Computed values

In experiments on TeO2 (P41212), the volume is 14.66 Å³/atom (diffraction). PET-OMAD-S (machine-learned potential) gives alpha-TeO2 in P41212 a volume of 14.5 A^3/atom.

PBEsol predicts that HfSnO4 in P2/c has a volume of 12.0 A^3/atom.

MACE-MPA-0 (machine-learned potential) predicts that ordered Sn0.5Si0.5O2 in C2/m (-2% equibiaxial strain in (100)) has a volume of 20.1 A^3/atom.

PBEsol gives HfTaSi2 in R-3m (uniaxially strained by +2% along [11-20]) a volume of 17.6 A^3/atom.

MACE-MPA-0 (machine-learned potential) predicts that ordered Sc0.5Al0.25Ga0.25N in P3m1 has a volume of 12.7 A^3/atom.

MACE-MPA-0 (machine-learned potential) gives FeRuCo3Ni3 in P-4m2 (+1% uniaxial strain along [100]) a volume of 11.5 A^3/atom.

PBE predicts that Mg2GeSiN4 in Pc (+1.5% uniaxial strain along [001]) has a volume of 11.5 A^3/atom.

r2SCAN predicts that NaZn4Sb2 in R-3m has a volume of 22.2 A^3/atom.

r²SCAN+rVV10 gives ordered MoS0.75Te1.25 in Cm (uniaxially strained by -3.6% along [010]) a volume of 22.6 A^3/atom.

Measurements on TaSe2 (P63/mmc) find a volume of 21.58 Å³/atom (diffraction). rev-vdW-DF2 gives 1T-tantalum diselenide a volume of 22.3 A^3/atom.

PET-OMat-S (machine-learned potential) gives ordered GeS0.375Se0.625 in C2/m (under an applied pressure of 1.5 GPa) a volume of 21.2 A^3/atom.

PET-OMAD-S (machine-learned potential) gives ordered Sn0.25Si0.75 in P3m1 a volume of 23.2 A^3/atom.

PET-OMAD-S (machine-learned potential) predicts that Co3NiSi8 in R-3m (uniaxially strained by +1% along [11-20]) has a volume of 12.6 A^3/atom.

MACE-MPA-0+D3(BJ) (machine-learned potential) predicts that ordered GaSe0.625S0.375 in P3m1 has a volume of 23.7 A^3/atom.

PBE gives CaSc2HfO6 in R32 a volume of 12.6 A^3/atom.

PBEsol predicts that SrAl2ZrO6 in R32 (under an applied pressure of 12 GPa) has a volume of 9.6 A^3/atom.